Calculated properties

1. rhombohedral BaGe₆ [R3̄c], compare: mixture: PBEsol PBEsol equilibrium volume 24.64 Å3/atom, PBEsol formation enthalpy ΔHf at 0 K -0.148 eV atom⁻¹ [lab value: BaGe6 (Cmcm): volume 22.73 Å³/atom (293 K, diffraction)]
2. hexagonal Sc₃Pt₃AlSi₂ [P6̄2m], compare: mixture: PBEsol PBEsol equilibrium volume 16.19 Å3/atom, PBEsol formation enthalpy ΔHf at 0 K -1.203 eV atom⁻¹